Calculated properties

KBiP2Se6 [P21] was studied in HSE, where its calculated bandgap equals 2.51 eV.
As measured, Zn2P2S6 (C2/m) has a band gap of 3.5 eV. Zn2P2S6 [C2] was studied in HSE, where its calculated bandgap equals 3.46 eV.